compound  symmetry  system  functional  Néel temperature by the fit to orders [K]  lab value
MgNi3O4  Pm-3m, no. 221  transition: Néel  r²SCAN+U fit to orders, Monte Carlo  337  -
F6Ni2Pb  Fm-3m, no. 225  -  r²SCAN+U fit to orders, Monte Carlo  219  -
Na2Ni3O6  C2/m  transition: Néel  r²SCAN+U fit to orders, Monte Carlo  14  -
HO2SrV  P4/mmm, no. 123  transition: Néel  r²SCAN fit to orders, Monte Carlo  428  Néel temperature 378 K
MnO6Pt3  Cmmm, no. 65  transition: Néel  r²SCAN+U fit to orders, Monte Carlo  25  -
F2Ni2O3Sr2  Fmmm, no. 69  transition: Néel  r²SCAN fit to orders, Monte Carlo  509  -
CaCrSb  P4/nmm, no. 129  transition: Néel  r²SCAN+rVV10 fit to orders, Monte Carlo  500  -
BiCoO3  Pbcm  transition: Néel  r²SCAN+U fit to orders, Monte Carlo  261  BiCoO3 (P4mm): Néel temperature 470 K (C-type)
NiFeOF3  P21  transition: Néel  r²SCAN+U fit to orders, Monte Carlo  197  -
La2NiO4  I4/mmm, no. 139  -  r²SCAN+U fit to orders, Monte Carlo  195  La2NiO4 (Cmce): Néel temperature 320 K (roughly, in a field of 1 T, by SQUID magnetometry, on a single crystal)
CsF4Fe  P4/mmm, no. 123  -  r²SCAN+U fit to orders, Monte Carlo  201  CsF4Fe (α): Néel temperature 160.3 K (Mössbauer)
ε-FeO(OH)  Pmn21  -  r²SCAN+U fit to orders, Monte Carlo  490  FeO(OH) (α, goethite): Néel temperature 393 K (bulk)